Simulation summary

Compound  Symmetry  Case  Functional  Cell volume per atom [Å³/atom]  experimental value
LaMgAg2In2  P-3m1  -  DFT-HSE06  24  -
tetragonal Ni5GeAl  No. 123  -  DFT-r2SCAN  12  -
LaSnN  P4/nmm  -  DFT-r2SCAN  26  -
rhombohedral Al4NiLaGe2  No. 166  -  optPBE-vdW  20  -
MgCd4Hg3Te8  P3m1  -  N12  35  -
Sn2Ge5C  Cmm2  +0.8% biaxial strain in the (100) plane  SOGGA  22  -
monoclinic MgCa2S3  No. 9  -  r2SCAN-L  27  -
tetragonal HgBa2P2  No. 139  -  PBEsol+D3  34  -
alpha-V2Zn2O7  No. 15  -1% uniaxial deformation along [001]  r2SCAN+rVV10  13  unstrained V2Zn2O7 (C2/m): volume = 12.71 Å³/atom (diffraction)
rhombohedral GaIn3Se4  No. 160  ε_biax = +1.5% in the (0001) plane  rVV10  30  -
orthorhombic Nb5Ta  No. 65  -  TPSS  18  -
tetragonal SiGe7  No. 115  pressurized to 4 GPa  PET-MAD-S 1.6 (machine-learned potential)  21  -
inverse spinel TiMg2O4  No. 74  -  r2SCAN+D3(BJ)-ATM  11  -
tetragonal ZnMgO2  No. 123  -1% uniaxial deformation along [110]  SCAN+rVV10  9  -
Ba2Ag2AsSb  P-6m2  -  r2SCAN+SOC  30  -
BeMgCd2Se4  P-42m  -  MACE-MPA-0 (machine-learned potential)  26  -